Simulation summary

Formula, Symmetry, System, observed, Functional, Remark, Result
AgCuIn2Se3S, P1, -, -, HSE06, -, mean electron mass 0.10 m_e
Ni2BiPO7, "Cm, no. 8", using the Ni2VPO7 cell parameters, -, HSE06, without LO-TO splitting, top optical phonon 1204 cm-1
SrGeN2O8, "C2/m, no. 12", -, -, HSE06, -, lowest optical phonon at the zone centre (negative if imaginary) -29.55 cm⁻¹
Li2Mg2AlGaO6, "C2, no. 5", -, -, DD-r²SCANH, -, calculated band gap 7.92 eV
Hf6CuAg5, "Cmm2, no. 35", -, -, N12, -, volume 18.6 Å³/atom
KAuO2, C2/m, -, -, HSE06, -, calculated smallest direct gap 3.594 eV; median energy of the optical transitions 8.047 eV
Zr4Ta4Se3S, "I4mm, no. 107", using the Ti4Ta4Se3S cell parameters, -, optB88-vdW, -, density of states within about 0.4 eV of the Fermi level 0.488 states/eV per atom
ScIn3AlN5, "R3m, no. 160", +3% uniaxial strain parallel to [1-100], -, r²SCAN+D3(BJ), -, volume 14.3 Å³/atom
MnAl, "P4/mmm, no. 123", under an applied pressure of 5 GPa, -, PBEsol, -, net moment 0.90 μB/atom
InAlP2, P-4m2, +3% biaxial strain in the (100) plane, "In0.5Al0.5P (zincblende random alloy, F-43m): smallest direct gap = 2.6 eV (film, low-temperature optical absorption)", LDA, -, calculated band gap 0.98 eV
tetragonal scheelite BiVO4, -, -, "BiVO4 (monoclinic scheelite): static permittivity = 68 (ceramic, at microwave frequency)", r²SCAN+D3(BJ), -, static permittivity 61.3
ordered MgS0.2Te0.8, "R3m, no. 160", -, -, PBEsol, -, energy of formation -0.91 eV/atom
Mg2Zn3S4Se, "I-4m2, no. 119", -, -, LDA, -, volume 20.5 Å³/atom
NbW2S4Te2, "Cm, no. 8", under an applied pressure of 1.5 GPa, -, BEEF-vdW, -, calculated band gap 0.00 eV
Al5Sn, "Cmmm, no. 65", using the Al5Ge cell parameters, -, HSE06, -, density of states within about 0.2 eV of the Fermi level 0.339 states/eV per atom
BaCa2SeO6, "R-3, no. 148", -, -, MACE-MPA-0+D3(BJ) (machine-learned potential), -, energy of formation -2.30 eV/atom